r²SCAN+rVV10 predicts that PbCl₂ in P3, #143 has a cell volume per atom of 27.3 Å³/atom. Experimentally, PbCl2 (Pnma) has a volume of 25.91 Å³/atom (diffraction).
r²SCAN+D4 predicts that GaGe₂IBr₆ in P1̄, #2 has a net magnetization of 0.00 μ_B/atom.
PBEsol+DMFT at 600 K, paramagnetic gives α-VSr₂O₄ in I4/mmm, #139 (double counting: following, kelvin: 600) a gap in the paramagnetic DMFT spectral function of 0.0 eV, a DMFT mass renormalization of 2.2, a coefficient of the T-linear electronic heat capacity per formula unit in DMFT of 33.9 mJ/(mol K²), a maximum persistent local magnetic moment along one axis in the paramagnetic state (DMFT) of 0.7 Bohr magnetons and a maximum DMFT instantaneous local moment √⟨m_z²⟩ of 1.58 Bohr magnetons. Measurements on VSr2O4 (I4/mmm) find a band gap of 0.2 eV (film, optical conductivity).
r²SCAN+rVV10 predicts that UO₂(OH)₂·H₂O in Pnc2, #30 has a m*_e along the lightest axis of 31.87 mₑ, a conduction-band density of states effective mass of 35.27 mₑ, a splitting between the lowest and next conduction bands at the conduction band minimum of 0.00 eV, a smallest splitting between the lowest and next conduction bands near the conduction band minimum of 0.00 eV, a hole effective mass in the lightest direction of 3.95 mₑ and a maximum eigenvalue of the hole effective-mass tensor of 9.09 mₑ.